Calculated properties

PBEsol run on wurtzite GaN in P63mc, under biaxial strain of +2% in the (10-10) plane (remark: without LO-TO splitting) finished: maximum zone-center phonon frequency (no LO-TO splitting) = 649 cm-1; vs experiment: unstrained GaN (P63mc): highest zone-centre phonon = 692 cm⁻¹ (300 K, inelastic x-ray scattering)